stannite Cu2HgSiTe4 in I-42m, tetragonal, Ta substituting for Hg (TaHg), 1/5 substitution by r2SCANh (remark: doubtful: a missing or small moment may come from starting with too little spin, or none) -> net spin moment of the cell 1 μB, largest spin moment on one atom 1.015 μB
CaZn2Al2 in Cmme, orthorhombic, Ge substituting for Al (GeAl) (5-fold site), 1/12 substitution by BEEF-vdW -> density of states within about 0.4 eV of the Fermi level 0.324 states/eV per atom
MgPd3Au3 in P63/m, hexagonal by EAM (force field) -> bulk modulus 154 GPa
Mn6Co5Ga (010) surface in Cmmm, orthorhombic, 6.0-Å-thick slab by DFT (r2SCAN) -> density of states within about 0.2 eV of the Fermi level 0.590 states/eV per atom, largest spin moment on one atom 3.812 μB
CsCo2Se2 in I4/mmm, tetragonal by DFT (r2SCAN) -> lattice constant a 3.899 Å, lattice constant c 15.44 Å; vs experiment: a = 3.914, c = 14.85 Å (single crystal, 10 K, single-crystal neutron diffraction on a triple-axis spectrometer)
Y2CoNiSn in Pm, monoclinic by DFT (PBEsol) -> density of states within about 0.4 eV of the Fermi level 0.848 states/eV per atom, energy of mixing from Y2Ni2Sn and Y2Co2Sn in the Cmmm structure 17.17 meV/atom
GdAgIn in P-62m by DFT (PBEsol) -> density of states within about 0.4 eV of the Fermi level 1.062 states/eV per atom, spin polarisation near the Fermi level -50.32 %, largest spin moment on one atom 6.808 μB
WMoSe2Te2 in Cm, monoclinic, sheet, 1-layer by r2SCAN+D3(BJ) -> ionization energy 5.1 eV
Sc2IrPt in Cmmm by optPBE-vdW -> density of states within about 0.4 eV of the Fermi level 0.540 states/eV per atom
VSn2NbS8 in P2/m, Cl substituting for S (site 2 of 4), 1 in 16 by DFT (r2SCAN) -> density of states within about 0.4 eV of the Fermi level 0.121 states/eV per atom, spin polarisation near the Fermi level 60.60 %, net spin moment of the cell 4.998 μB, largest spin moment on one atom 1.721 μB
Ag2CuAl2 in R-3m, rhombohedral by EAM (force field) -> lowest optical phonon at the zone centre (negative if imaginary) 49.79 cm⁻¹
LaZnSi (11-20) surface in P-6m2, hexagonal, 10.4-Å-thick slab by AM05 -> calculated band gap 0.0 eV
Ti3CrN4 in R-3m, rhombohedral by DFT (r2SCAN) -> energy of formation -1.7 eV/atom
Sr2Sn3O8 in C2/m, monoclinic by DFT (PBEsol) -> mean electron mass 0.35 m_e
NiIn5 in I4/mcm, tetragonal, neutral missing Ni atom (VNi), 24-atom supercell, In-rich conditions by hybrid DFT (HSE06) (remark: doubtful: it includes the strain energy of another functional's geometry) -> defect formation energy 0.5 eV
Ta8Pt (100) surface in I4/mmm, tetragonal, 9.6-Å-thick slab by DFT (r2SCAN) -> surface energy 3.3 J/m2
ordered Ga0.5Al0.5N (100) surface in Pca21, orthorhombic, 13.6-Å-thick slab by DFT (PBEsol) -> surface energy 2.1 J/m2
BaAu2GeS2Se2 in P21212, orthorhombic by DFT-LDA -> energy of formation -0.7 eV/atom
Cr2RhN in P-6m2 by DFT (PBEsol) -> density of states within about 0.4 eV of the Fermi level 0.860 states/eV per atom
L12 Ni3Sn in Pm-3m by r2SCAN+SOC -> density of states within about 0.4 eV of the Fermi level 0.774 states/eV per atom
MgPt4Pd4 in I4/mmm, tetragonal by DFT (r2SCAN) -> volume 15 Å³/atom
cinnabar-type CdTe in P3121, Ni substituting for Cd, 1 in 12 by hybrid DFT (HSE06) -> calculated widest gap near the Fermi level 0.960 eV, calculated gap between filled and empty levels 0.960 eV, net spin moment of the cell 2 μB, largest spin moment on one atom 1.468 μB; vs experiment: undoped CdTe (zinc blende, F-43m): band gap 1.47 eV (298 K)
M'-YTaO4, Sc substituting for Y (ScY), 1/4 substitution by optB88-vdW (remark: doubtful: it includes the strain energy of another functional's geometry) -> substitution energy 1.0 eV
ZrPd9Sb2 in P4/mmm, tetragonal, neutral missing Pd atom (VPd) (site 3 of 4), calculated in a cell of 24 atoms by rVV10 -> density of states within about 0.4 eV of the Fermi level 0.499 states/eV per atom
K2SnSe3 in P-1, triclinic, neutral Se interstitial (Se_i), calculated in a cell of 36 atoms by hybrid DFT (HSE06) -> largest shift of a host atom 0.756 Å
Rh3GeBi2 in Cmc21 by DFT (r2SCAN) -> lattice constant a 11.70 Å, lattice constant b 6.771 Å, lattice constant c 5.757 Å, density 11.64 g/cm³, mean distance to the nearest neighbour 2.551 Å, shortest distance between two atoms 2.450 Å
Co3Pt2Al, (110) film, ~8 Å thick ({110} of the parent tetragonal lattice), outermost Al replaced by Mn by hybrid DFT (HSE06) -> net moment 1.4 μB/atom
Yb3Co (100) surface in Pnma, orthorhombic, 10.7-Å-thick slab by DFT (r2SCAN) -> work function 2.8 eV
BaScB2O6 in R-3, rhombohedral, neutral antisite Sc on the Ba sublattice (ScBa), vs. pure elements, 40 atoms/cell by DFT (r2SCAN) (remark: doubtful) -> defect formation energy 0.0 eV
SnSi6C (010) surface in Cm, monoclinic, 3.6-Å-thick slab by DFT (r2SCAN) -> calculated smallest direct gap 0.794 eV
LaYPd4Al2 in P-6m2, hexagonal, neutral antisite Y on the Pd sublattice (YPd) (11-fold site), vs. pure elements, 32 atoms/cell by DFT (r2SCAN) -> defect formation energy 2.5 eV
CoAgCu5 in P1, triclinic, Pd substituting for Cu (PdCu) (next to 1 Ag, 1 Co and 10 Cu), 1/20 substitution by DFT (r2SCAN) -> density of states within about 0.4 eV of the Fermi level 0.356 states/eV per atom, net spin moment of the cell 0.037 μB, largest spin moment on one atom 1.984 μB